First-principles data

α-CuGaO$_2$
functional: LDA
cell volume per atom: 11 A^3/atom
expt.: volume 11.32 Å³/atom (diffraction)

AlN$_2$Sc (space group P$\bar{4}$m2)
functional: PBEsol on HSE06 bands+SOC
remark: doubtful
electron mobility (directional average, 300 K): 276.3 cm² V⁻¹ s⁻¹
basal-plane electron mobility at 300 K: 295.3 cm² V⁻¹ s⁻¹
electron mobility along the c axis at 300 K: 238.4 cm² V⁻¹ s⁻¹

zinc-blende BP (space group F-43m), at 20 GPa
functional: GFN1-xTB (tight binding)
computed energy band gap: 1.9 eV
expt.: BP (F-43m) at ambient pressure: band gap 2.1 eV

rock-salt CaS (space group Fm-3m), +0.75% biaxial strain in the (001) plane
functional: PBEsol
cell volume per atom: 23 A^3/atom
expt.: unstrained CaS (Fm-3m): volume 23.03 Å³/atom (diffraction)

As$_2$Mg$_2$Sr (space group P$\bar{3}$m1)
functional: HSEsol
computed E$_g$ (direct): 2.309 eV

AlN$_2$Y (space group P3m1), +3% (0001) biaxial strain, out-of-plane dimension fixed
functional: LDA
conduction-band effective mass: 0.24 m0

MgO (space group Fm-3m), +1% biaxial strain in the (110) plane
functional: r²SCAN+rVV10
elastic strain energy: 1.981 meV atom⁻¹
mean in-plane stress σ$_∥$ (positive = tensile): 4.035 GPa

β-CdH$_2$O$_2$, ε$_{biax}$ = -1% in the (0001) plane
functional: PBE+D3(BJ)
elastic stiffness c33: 60.17 GPa
elastic stiffness c44: 18.11 GPa
elastic strain energy: 1.011 meV atom⁻¹
mean in-plane stress σ$_∥$ (positive = tensile): -1.481 GPa
ν$_H$: 0.301